Task: estimate the PET-OMat-S (machine-learned potential) result for Al₄CoLa₂Ru₃ in P4̄m2, #115.
Answer: formation energy from the elements -0.43 eV per atom

Q: What does r²SCAN give for silver orthothiophosphate in Pmn2₁, #31?
A: The reciprocal of the direction-averaged inverse hole effective mass is 0.971 m0.

Task: estimate the r²SCAN result for CuVZn₂ in P4/mmm, #123 (remark: not the ground state).
Answer: DOS near EF (about ±0.2 eV) 0.362 states/eV per atom, mean carrier speed at the Fermi energy 5.008 10⁵ m/s, spin polarisation near the Fermi level -67.50 % and largest atomic spin magnetic moment 1.813 Bohr magnetons

Q: What does GGA-PBEsol give for Co₂CuIn₂ in I4/mmm, #139 (uniaxial strain ε = +2.4% along [100])?
A: The DOS near EF (about ±0.2 eV) is 0.865 states/eV per atom, the spin polarisation near the Fermi level is -62.08 %, the largest atomic spin magnetic moment is 1.485 Bohr magnetons, the E_strain is 0.705 meV/atom and the tension-positive uniaxial stress is 0.654 GPa.

Task: estimate the EAM (force field) result for Co₆NiPt in C2/m, #12.
Answer: B0 182 GPa

Q: What does GGA-PBEsol give for Co₃W in P4/mmm, #123?
A: The magnetization M is 0.88 μB per atom.

Q: What does LAK give for S₄SeSn₃Te in P3m1, #156?
A: The DOS near EF (about ±0.2 eV) is 0.151 states/eV per atom.

Q: What does GGA-PBEsol give for Co₂GaMn in P4/mmm, #123 (input structure: variant 1 in space group P4/mmm)?
A: The magnetization M is 1.06 μB per atom.
Measurements on Co2GaMn (L21, Fm-3m) find a saturation moment per atom of 1.01 μB (spontaneous magnetisation at 4.2 or 5 K).

Task: estimate the PET-OMAD-S (machine-learned potential) result for B8 magnesium telluride ((0001) in-plane biaxial strain of +4.5%).
Answer: E_strain 29.22 meV/atom and average in-plane normal stress (+ tensile, − compressive) 3.796 GPa

Q: What does DD-PBE0+SOC give for HfZr3O8 in P422?
A: The absorption edge at α = 10 μm⁻¹ is 6.370 eV, the reflectance at 589 nm is 13.37 %, the index of refraction n for 589 nm light is 2.153, the optical constant k at λ = 589 nm is 0.000, the index of refraction n for 193 nm light is 2.991 and the optical constant k at λ = 193 nm is 0.191.

Q: What does mBEEF give for Fe₆PdPt in Fm3̄m, #225?
A: The magnetization M is 2.30 μB per atom.

Task: estimate the GGA-PBEsol result for AcCuF₆ in R3̄m, #166 (remark: not the ground state).
Answer: volume per atom 12.5 Å³/atom

Q: What does HSE give for CaNaNbO₆Pb in F4̄3m, #216 (remark: doubtful)?
A: The reciprocal of the direction-averaged inverse hole effective mass is 1.401 m0.

Task: estimate the TPSS result for C₄CoHgN₄Se₄ in I4̄, #82 ((001) in-plane biaxial strain of +1.6%).
Answer: largest atomic spin magnetic moment 2.531 Bohr magnetons

Task: estimate the rev-vdW-DF2 result for BiNO2F6 in Cmmm (remark: doubtful).
Answer: reciprocal of the direction-averaged inverse hole effective mass 4.034 m0

Task: estimate the PBEsol+DMFT result for CoNi5 in P2/m (+1.5% biaxial strain in the (100) plane).
Answer: calculated band gap Eg 0.00 eV

Q: What does HSE12s give for Al₄In₂LuY in P4/mmm, #123 (remark: without LO-TO splitting)?
A: The highest optical phonon frequency at Γ is 275 cm^-1.

Q: What does r²SCAN give for FeRhTlZr in F4̄3m, #216?
A: The B0 is 174 GPa.

Task: estimate the r²SCAN result for barium digermanide in I4/mmm, #139.
Answer: DOS near EF (about ±0.2 eV) 0.334 states/eV per atom, mean carrier speed at the Fermi energy 9.624 10⁵ m/s, Voigt–Reuss–Hill shear modulus 19.78 GPa, E_Hill 52.39 GPa, structural energy difference relative to the I41/amd form 263.0 meV/atom and νH 0.324

Q: What does GGA-PBEsol give for CuGdSi in P6₃/mmc, #194 ((101̄0) in-plane biaxial strain of -3%)?
A: The magnetization M is 2.35 μB per atom.
Measurements on unstrained CuGdSi (AlB2 type, P6/mmm) find a saturation moment per atom of 2.3 μB.

Task: estimate the optB88-vdW result for L12 Pd₃Ti ((111) in-plane biaxial strain of +1.2%).
Answer: volume per atom 15.4 Å³/atom
As measured, unstrained Pd3Ti (Pm-3m) has a volume of 13.94 Å³/atom (diffraction).

Q: What does r2SCAN+D3(BJ) give for NbPtS₂Se₂ in Pm, #6?
A: The DOS near EF (about ±0.2 eV) is 0.505 states/eV per atom.

Task: estimate the PET-OMat-S+D3(BJ) (machine-learned potential) result for C₃H₉In in P4₂/n, #86 (at 3 GPa).
Answer: lowest Γ-point phonon frequency excluding acoustic modes (imaginary reported as negative) -126.1 cm^-1

Q: What does r2SCAN+D3(BJ) give for PtSe₄Ti in P2/m, #10 (constrained to the TiPtS₄ lattice)?
A: The DOS near EF (about ±0.2 eV) is 0.178 states/eV per atom.